DFT results

crystal	symmetry	lab value	theory	volume [Å³/atom]
TiTe2	R3m, rhombohedral	TiTe2 (P-3m1): volume 26.76 Å³/atom (diffraction)	r2SCAN+rVV10	28.0
HfTa2C3	Immm, orthorhombic	-	r2SCAN	11.5
NdNOF4	P2_1/m, monoclinic	-	r2SCANh	13.5
LiAgBeSiTe4	I-4, tetragonal	-	r2SCAN+rVV10	27.2
KNb3O5F6	P6_322, hexagonal	-	r2SCANh	17.2
Pb4La4Ti7O24	I4/mmm, tetragonal	-	r2SCANh	12.9
Ag4SeO4	I-4, tetragonal	-	HSEsol	15.8
HfS3	P2_1/m, monoclinic	-	r2SCAN+rVV10	20.4
Al4O3(AsO4)2	R32	-	r2SCAN+D4	10.2
SrAlSn	P-3m1, trigonal	-	r2SCAN	29.4
La2TiO5	P2_1/c, monoclinic	La2TiO5 (Pnma): volume 15.47 Å³/atom (diffraction)	PBEsol	15.3
YTh3Si8	P-4m2, tetragonal	-	PBEsol	19.7
Li6B7C5	P-62m	-	PBEsol	7.8
sulvanite-type Cu3TaSe4	P-43m	-	HSE06	23.8
Ta(AsO3)(TeO3)	P21	-	r2SCAN+rVV10	14.6
Cu4SiAsSe4	I-4, tetragonal	-	PBEsol	19.9